Calculated properties

Mg2CdIn2SiO8 [No. 8], under biaxial strain of -1.6% in the (001) plane by PW91 => calculated band gap 1.52 eV
Ga3PAs2 [No. 8], Cm ordered phase by AM05 => calculated band gap 0.80 eV
Ge3Si [No. 12] by GGA-PBE => calculated band gap 0.00 eV
Li9Ge4 [No. 194], uniaxially strained by -2.4% along [0001] by GGA-PBE => calculated band gap 0.00 eV
MgCdZn6O8 [No. 8], under biaxial strain of +0.5% in the (001) plane by LDA => calculated band gap 0.89 eV
Ti3Cr2N5 [No. 12], biaxially strained by +1.6% in the (010) plane, cell otherwise fixed by rVV10 => calculated band gap 0.00 eV
Pb2SSe [R-3m] by PBE0@PBE => calculated band gap 1.09 eV [experimental value: PbS0.5Se0.5 (alloy, Fm-3m): band gap 0.33 eV (300 K)]
SnPbSi2O8 [Imm2], at 5 GPa by r²SCAN => calculated band gap 1.98 eV
B1 YN by HSE => calculated band gap 1.12 eV [experimental value: band gap 1.5 eV]
TiSiO4 [No. 20], at the lattice parameters of GeSiO4 by optB88-vdW => calculated band gap 3.89 eV
In4S5Se [No. 5], under 4 GPa pressure by GW (G₀W₀@PBEsol) => calculated band gap 0.88 eV
Pt3Cu [No. 47] by AM05 => calculated band gap 0.00 eV
cubic SrTiO3, under biaxial strain of +1% in the (001) plane by GW (G₀W₀@LDA) => calculated band gap 3.39 eV [experimental value: unstrained SrTiO3 (perovskite, Pm-3m): band gap 3.25 eV (indirect)]
Ge2SSe, nanosheet by HSE => calculated band gap 1.43 eV
BaCO3 [No. 160] by PBE+D3 => calculated band gap 4.61 eV
ZnO [F-43m], -1% biaxial strain in the (111) plane by HSE => calculated band gap 2.31 eV [experimental value: unstrained ZnO (zinc blende, F-43m): band gap 3.27 eV]